First-principles data

Calculations on Al substituting for Si (10-fold site) in ZrTiGe2Si2 (space group C2) (25% Al) with PBEsol yield an a-axis lattice constant of 5.045 Å, a cell length b of 8.611 Å, a cell parameter along the c axis of 5.108 Å, a mean dopant–neighbour distance over the 10 closest atoms of 2.815 Å and a change in average atomic volume of 1.821 %.
Calculations on a sheet of PbSnO2 (space group P4mm) (5 layers) with rev-vdW-DF2 yield a ⟨d_NN⟩ of 2.270 Å, a thickness between the outermost atoms of 22.45 Å and a mean spacing of neighbouring layers of 5.016 Å.
Calculations on the ilmenite NaSbO3 (10-11) surface (space group R-3, No. 148) (4.5 Å film) with PBE+D3(BJ) (remark: doubtful: it includes the strain energy of another functional's geometry) yield a surface formation energy of 1.00 J/m².
Calculations on the ZrS2 (001) surface (space group P21/c, No. 14) (12.4 Å film) with HSE06@PBE yield a computed lowest direct band-gap energy E_dir of 2.185 eV.
With HSE06@PBE, we obtain for the MgGeN2 (11-20) surface (space group R3m, No. 160) (4.8 Å film) a computed lowest direct band-gap energy E_dir of 1.860 eV. As measured, MgGeN2 (Pna21) has a band gap of 4.28 eV (film, optical transmittance).
With HSE06@PBE, we obtain for the InGaP2 (11-20) surface (space group P3m1, No. 156) (4.0 Å film) a computed lowest direct band-gap energy E_dir of 2.640 eV. Experiment gives bulk Ga0.5In0.5P (alloy, F-43m) a band gap of 1.9 eV (298 K, direct, random alloy (disordered Ga/In)).
With r2SCAN, we obtain for a substitutional Sn impurity at the Bi site in a sheet of BiSbS3 (1 in 4) (remark: doubtful: the moment doesn't fit the electron count, so bands are partly filled on this k-mesh) a net spin magnetisation per cell of 0.778 μB and a largest on-site spin moment of 0.173 μB.
With PBE, we obtain for a neutral H interstitial in tetragonal WSi2 (27-atom cell) a greatest distance moved by any host atom of 0.152 Å.
With LDA, we obtain for the Cs3HF2 (001) surface (space group Immm, No. 71) (12.8 Å film) a VBM depth below vacuum of 2.96 eV.
Calculations on fcc Ir (space group Fm-3m, No. 225) with PBEsol yield an a-axis lattice constant of 3.830 Å, a calculated density of 22.73 g/cc, a ⟨d_NN⟩ of 2.708 Å and a mean Ir–neighbor distance (12 nearest neighbors) of 2.708 Å. In the lab, it shows a = 3.84 Å and a density of 22420 kg/m³ (fcc, 290 K).
With r2SCAN, we obtain for a sheet of WMoSe4 (space group C2/m) (1 layer) an electron affinity χ of 3.74 eV.
With HSE06@PBE, we obtain for a sheet of GaSe (space group C2/m) (1 layer) a VBM depth below vacuum of 5.67 eV. When GaSe (P-6m2) is measured, the ionisation energy is 5.4 eV (ultraviolet photoemission in ultrahigh vacuum).
Calculations on a substitutional As impurity at the Si site in Ta2Si (space group Ibam, No. 72) (under -1% of biaxial strain in the (100) plane, 1 in 8) with LDA yield an energy of substitution of 0.87 eV.
With PBE, we obtain for Bi3Ni3S8 (space group R-3m) an atomic volume of 21.2 Å3/atom.
With PBEsol, we obtain for the SnSi2Ge3 (100) surface (space group I-4m2, No. 119) (8.1 Å film, hydrogen-capped) a computed band gap of 0.79 eV.
With HSE06, we obtain for the Al4PAsSb2 (010) surface (space group Cm, No. 8) (10.4 Å film) a computed band gap of 1.14 eV.
Calculations on InGaBAlP4 (space group Pm, No. 6) with LDA yield an electron effective mass of 0.50 mₑ.
With r2SCAN, we obtain for the CuPt-ordered InAlP2 (11-20) surface (space group R3m, No. 160) (4.0 Å film) (remark: doubtful: it includes the strain energy of another functional's geometry) a surface formation energy of 0.66 J/m².
With PET-OMat-S (machine-learned potential), we obtain for a neutral Sb vacancy defect (site 1 of 4) in GaAl6Sb7 (space group I-4m2, No. 119) (28-atom cell, from the pure elements) a ΔE_f of 2.61 eV.
Calculations on a neutral Li vacancy defect in ilmenite-type LiAsO3 (40-atom cell) with PBEsol yield a net spin magnetisation per cell of 0.977 μB and a largest on-site spin moment of 0.053 μB.
With PBEsol, we obtain for Al3GaO6 (space group Cm, No. 8) an enthalpy of mixing ΔH_mix from the C2/m end members Ga2O3 and Al2O3 of 16.32 meV atom⁻¹.
Calculations on a neutral Si vacancy defect (site 1 of 2) in Ge5Si (space group R3, No. 146) (24-atom cell) with PBE yield an average outward movement of the atoms coordinating the defect site of -0.304 Å and a greatest distance moved by any host atom of 0.464 Å.
Calculations on the InGaNSb (11-20) surface (space group R3m, No. 160) (3.9 Å film) with vdW-DF-C09 yield a VBM depth below vacuum of 4.99 eV.
Calculations on a neutral As vacancy defect (next to 1 Ga and 3 In) in In3Ga2P3As2 (space group Cm, No. 8) (30-atom cell, from the pure elements) with r²SCAN+rVV10 (remark: doubtful: it includes the strain energy of another functional's geometry) yield a ΔE_f of 2.47 eV.
With PET-OMAD-S (machine-learned potential), we obtain for TiNbMo2 (space group Imm2, No. 44) a lowest optical-branch frequency at the BZ center (negative for an imaginary mode) of 172.4 cm-1.
Calculations on a neutral Si vacancy defect in TiSi (space group Cmmm, No. 65) (32-atom cell) with PBE yield a N(E) within ~0.4 eV of E_F of 0.694 states/eV per atom.
With WC, we obtain for the (10-10) surface of HfZr2N3 (space group P-3m1) (8.3 Å film) a WF of 3.35 eV.
Calculations on a neutral O vacancy defect (3-fold site) in monoclinic Li2CO3 (36-atom cell) with HSE06@PBE yield a computed largest gap near E_F of 5.027 eV and a computed E_gap (HOMO-LUMO) of 5.027 eV. In experiments on undoped Li2CO3 (C2/c), the optical gap is 7.5 eV (roughly, between 7.1 and 7.6 eV by the onset's assumed shape, at 295 K, by reflection electron energy loss spectroscopy).
Calculations on the HfVO4 (100) surface (space group P21, No. 4) (4.8 Å film) with PBEsol yield a surface formation energy of 1.20 J/m².
With PET-OMat-S (machine-learned potential), we obtain for InGa2Al3P6 (space group Cm, No. 8) an isotropic shear modulus μ (Hill approximation) of 44.01 GPa, a Young's modulus (Voigt–Reuss–Hill average) of 110.5 GPa, a maximum phonon frequency at Γ (simulation cell) of 418.7 cm-1, an enthalpy of mixing ΔH_mix from the R3m end members GaAlP2 and InAlP2 of -1.809 meV atom⁻¹, a Voigt-Reuss-Hill Poisson ratio ν_VRH of 0.256 and a hardness (Vickers, empirical estimate) of 6.646 GPa.
With PBE, we obtain for LaCeB4C4 (space group P4/m, No. 83) (remark: doubtful: the cells may be in different spin or electronic states, so their differences needn't come from the stated change) a N(E) within ~0.4 eV of E_F of 0.658 states/eV per atom and an enthalpy of mixing ΔH_mix from the P4/mbm end members CeB2C2 and LaB2C2 of 8.223 meV atom⁻¹.
With r²SCAN+SOC, we obtain for the (11-20) surface of PTaC2 (space group R3m) (12.1 Å film) a computed band gap of 0.00 eV.